chalcopyrite LiGaTe₂ (I4̄2d) by HSE06+D3 → average volume per atom 27.9 Å³/atom
chalcopyrite AgGaS₂ by revPBE+D3 → average volume per atom 21.0 Å³/atom [measured: volume = 21.15 Å³/atom (diffraction)]